DFT results

Formula & Symmetry & System & Functional & Remark & Result & measured \\
\hline
ordered PbS0.625Se0.375 & P-1, triclinic & neutral S monovacancy (V_S) (site 1 of 3), 32 atoms/cell & hybrid DFT (HSE06) & - & computed widest gap near the Fermi level 0.260 eV; computed gap between filled and empty levels 0.260 eV & - \\
SnGeSi4 & I-4m2, tetragonal & - & hybrid DFT (HSE06) & - & computed widest gap near the Fermi level 0.810 eV; computed gap between filled and empty levels 0.810 eV & - \\
AgFeKF6 & C2, monoclinic & neutral F monovacancy (V_F) (site 2 of 3), 27 atoms/cell & HISS & - & computed widest gap near the Fermi level 2.984 eV; computed gap between filled and empty levels 2.984 eV; net spin moment of the cell 13 μB; largest spin moment on one atom 4.261 μB & - \\
InS & Pnnm & Mn substituting for In, 1 in 16 & DFT-PBEsol & doubtful: it relaxed to a cell whose proportions differ from the given one's by over 8% & computed widest gap near the Fermi level 0.309 eV; computed gap between filled and empty levels 0.309 eV & undoped InS (β, orthorhombic, Pnnm): band gap = 2.07 eV (indirect) \\
hafnium(IV) iodide & P-1, triclinic & - & DD-r²SCANH & - & computed widest gap near the Fermi level 3.684 eV; computed gap between filled and empty levels 3.684 eV & - \\
copper(II) metasilicate & Pmma, orthorhombic & - & TM & not the ground state & computed widest gap near the Fermi level 1.218 eV; computed gap between filled and empty levels 0.851 eV & CuSiO3 (dehydrated dioptase, R-3): band gap = 3.52 eV (powder, 300 K, UV-VIS reflectance) \\
ZnMgSSe & P6_3mc, hexagonal & neutral S monovacancy (V_S), 32 atoms/cell & GW (G0W0 from r²SCAN) & - & computed widest gap near the Fermi level 3.153 eV; computed gap between filled and empty levels 3.153 eV & - \\
NbSe2ICl & P-1 & neutral I-on-Cl antisite, 30-atom cell & HSEsol & - & computed widest gap near the Fermi level 1.705 eV; computed gap between filled and empty levels 1.705 eV & - \\
YSiTe3 & - & two-dimensional crystal & hybrid DFT (HSE06) & - & computed widest gap near the Fermi level 1.735 eV; computed gap between filled and empty levels 1.735 eV & - \\
SnSiGe2 & Pmc21 & neutral Ge-on-Si antisite, 32-atom cell & HSEsol & - & computed widest gap near the Fermi level 0.351 eV; computed gap between filled and empty levels 0.351 eV & - \\
silver aluminum oxide & I-42d, tetragonal & - & hybrid DFT (HSE06) & - & computed widest gap near the Fermi level 2.319 eV; computed gap between filled and empty levels 2.319 eV & AgAlO2 (Pna21): optical gap = 2.8 eV (give or take 0.1, at an unstated temperature, by diffuse reflectance, on a powder) \\
Ta2ZrMgO8 & P2, monoclinic & N dopant on an O site (N_O) (site 2 of 4), sublattice concentration 1/16 & hybrid DFT (HSE06) & - & computed widest gap near the Fermi level 2.397 eV; computed gap between filled and empty levels 2.397 eV; net spin moment of the cell 1 μB & - \\
CuC3NH4I & - & neutral N vacancy in a sheet, 40-atom cell & HLE17 & - & computed widest gap near the Fermi level 1.336 eV; computed gap between filled and empty levels 0.128 eV & - \\
dimagnesium silicide & Fm-3m, cubic & - & DFT (r2SCAN) & - & computed widest gap near the Fermi level 0.447 eV; computed gap between filled and empty levels 0.447 eV & band gap = 0.78 eV (anti-fluorite) \\
ordered PbS0.5Te0.5 & R3m, rhombohedral & Cu dopant on a Pb site (Cu_Pb) (7-fold site), sublattice concentration 1/14 & hybrid DFT (HSE06) & - & computed widest gap near the Fermi level 1.549 eV; computed gap between filled and empty levels 0.000 eV & - \\
zinc metasilicate & Ibam, orthorhombic & Cu dopant on a Zn site (Cu_Zn), sublattice concentration 1/8 & hybrid DFT (HSE06) & doubtful & computed widest gap near the Fermi level 4.234 eV & - \\
zircon-type ScVO4 & I41/amd & Fe substituting for V, 12.5% Fe & hybrid DFT (HSE06) & - & computed widest gap near the Fermi level 2.645 eV; computed gap between filled and empty levels 2.645 eV; net spin moment of the cell 3 μB; largest spin moment on one atom 2.309 μB & undoped ScVO4 (I41/amd): optical gap = 3.49 eV (77 K, lowest band of the luminescence excitation spectrum) \\
TaZrN3 & Pnma, orthorhombic & Ge dopant on a Ta site (Ge_Ta), sublattice concentration 1/8 & GW (G0W0 from r²SCAN) & - & computed widest gap near the Fermi level 0.234 eV; computed gap between filled and empty levels 0.234 eV & - \\
In3Sc3YN7 & Cm, monoclinic & - & HLE17 & - & computed widest gap near the Fermi level 1.747 eV; computed gap between filled and empty levels 1.747 eV & - \\
magnesium iron hexahydride & Fm-3m, cubic & neutral Mg monovacancy (V_Mg), 36 atoms/cell & PBEsol0 & doubtful & computed widest gap near the Fermi level 0.871 eV & - \\
Al3As2Sb & Pm, monoclinic & neutral As monovacancy (V_As) (site 3 of 4), 48 atoms/cell & r²SCANh & doubtful & computed widest gap near the Fermi level 0.629 eV; computed gap between filled and empty levels 0.629 eV & - \\
ZnCdMg2O4 & P3m1, trigonal & P dopant on an O site (P_O) (next to 1 Cd and 3 Zn), sublattice concentration 1/16 & DFT (r2SCAN) & - & computed widest gap near the Fermi level 1.007 eV; computed gap between filled and empty levels 0.000 eV & - \\
cuprous mercuric iodide & P-42m, tetragonal & neutral Hg-on-I antisite defect (Hg_I), 28 atoms/cell & hybrid DFT (HSE06) & doubtful & computed widest gap near the Fermi level 1.040 eV & Cu2HgI4 (I-42m): band gap = 1.96 eV (film, optical measurement) \\
Sr2SnO4 & P42/ncm & Pd substituting for Sn, 1 in 4 & DFT (LDA) & - & computed widest gap near the Fermi level 0.850 eV; computed gap between filled and empty levels 0.850 eV & undoped Sr2SnO4 (Cmce): optical gap = 4.6 eV (roughly, at an unstated temperature, by optical absorption) \\